{"formula": "Co2Ni3Ag", "sg": "P4/mmm", "case": "-1.5% biaxial strain in the (001) plane", "xc": "r2SCAN meta-GGA", "remark": "without LO-TO splitting", "highest zone-center phonon frequency [cm-1]": 274}
{"formula": "HgCd4Se5", "sg": "I-4", "xc": "DFT (PBEsol)", "remark": "without LO-TO splitting", "highest zone-center phonon frequency [cm-1]": 190}
{"formula": "TaPt2", "sg": "Immm", "xc": "DFT-LDA", "remark": "without LO-TO splitting", "highest zone-center phonon frequency [cm-1]": 176}
{"formula": "magnesium metasilicate post-perovskite", "sg": "Cmcm", "case": "uniaxially strained by +2% along [010]", "xc": "r2SCAN+D4", "remark": "without LO-TO splitting", "highest zone-center phonon frequency [cm-1]": 834, "expt.": "unstrained MgSiO3 (R-3): highest zone-centre phonon = 802 cm⁻¹ (powder, 293 K, Raman spectroscopy)"}
{"formula": "MgCd3Hg2S6", "sg": "P3m1", "case": "ε = +1.6% along [11-20], all other strain components zero", "xc": "SevenNet-l3i5+D3(BJ) (machine-learned potential)", "remark": "without LO-TO splitting", "highest zone-center phonon frequency [cm-1]": 336}
{"formula": "RuGe", "sg": "P6/mmm", "xc": "HISS", "remark": "without LO-TO splitting", "highest zone-center phonon frequency [cm-1]": 318}
{"formula": "Y2Fe2CSi2", "sg": "C2/m", "case": "at 1.5 gigapascals", "xc": "PET-OMat-S (machine-learned potential)", "remark": "without LO-TO splitting", "highest zone-center phonon frequency [cm-1]": 871}
{"formula": "MgB2C2", "sg": "Pnnm", "xc": "DFT (PBEsol)", "remark": "without LO-TO splitting", "highest zone-center phonon frequency [cm-1]": 1156}
{"formula": "In3GaN2As2", "sg": "Amm2", "xc": "PET-OMAD-S (machine-learned potential)", "remark": "without LO-TO splitting", "highest zone-center phonon frequency [cm-1]": 460}
{"formula": "wurtzite-kesterite Ag2ZnSiS4", "case": "uniaxially strained by -1% along [001]", "xc": "MACE-MPA-0 (machine-learned potential)", "remark": "without LO-TO splitting", "highest zone-center phonon frequency [cm-1]": 486}
{"formula": "TiRhAg2", "sg": "I4/mmm", "case": "at 3 gigapascals", "xc": "PET-OMat-S (machine-learned potential)", "remark": "without LO-TO splitting", "highest zone-center phonon frequency [cm-1]": 229}
{"formula": "CdAs2PbO6", "sg": "R3", "xc": "SevenNet-l3i5 (machine-learned potential)", "remark": "without LO-TO splitting", "highest zone-center phonon frequency [cm-1]": 674}
{"formula": "In3Al2As4Sb", "sg": "R3m", "xc": "DFT (PBEsol)", "remark": "without LO-TO splitting", "highest zone-center phonon frequency [cm-1]": 348}
{"formula": "SF6 (sulphur hexafluoride)", "sg": "Im-3m", "case": "at 8 gigapascals", "xc": "rVV10", "remark": "without LO-TO splitting", "highest zone-center phonon frequency [cm-1]": 836}
{"formula": "BaGa3Cd", "sg": "I4mm", "xc": "r2SCAN meta-GGA", "remark": "without LO-TO splitting", "highest zone-center phonon frequency [cm-1]": 171}
{"formula": "NbGeP", "sg": "P4/nmm", "xc": "HSE06 hybrid DFT", "remark": "without LO-TO splitting", "highest zone-center phonon frequency [cm-1]": 388}
{"formula": "infinite-layer barium cuprate", "xc": "r2SCAN meta-GGA", "remark": "without LO-TO splitting", "highest zone-center phonon frequency [cm-1]": 434}
{"formula": "Ga4PAs2Sb", "sg": "P-4m2", "xc": "DFT-LDA", "remark": "without LO-TO splitting", "highest zone-center phonon frequency [cm-1]": 351}
{"formula": "ZrSi2C3", "sg": "Imm2", "case": "uniaxially strained by -1.5% along [010]", "xc": "HSE06 hybrid DFT", "remark": "without LO-TO splitting", "highest zone-center phonon frequency [cm-1]": 811}
{"formula": "In4PSb3", "sg": "P-4m2", "xc": "DFT (PBEsol)", "remark": "without LO-TO splitting", "highest zone-center phonon frequency [cm-1]": 270}
{"formula": "Fe5Sn", "sg": "P-3m1", "xc": "PET-OMat-S (machine-learned potential)", "remark": "without LO-TO splitting", "highest zone-center phonon frequency [cm-1]": 283}
{"formula": "η-AuSn4", "sg": "Ccce", "xc": "PET-OMat-S (machine-learned potential)", "remark": "without LO-TO splitting", "highest zone-center phonon frequency [cm-1]": 129}
{"formula": "In2Ga2AlSb5", "sg": "I-4m2", "xc": "r2SCAN meta-GGA", "remark": "without LO-TO splitting", "highest zone-center phonon frequency [cm-1]": 320}
{"formula": "Ga2AlB3N2P4", "sg": "Cm", "case": "+0.75% (001) biaxial strain", "xc": "HSE06 hybrid DFT", "remark": "without LO-TO splitting", "highest zone-center phonon frequency [cm-1]": 934}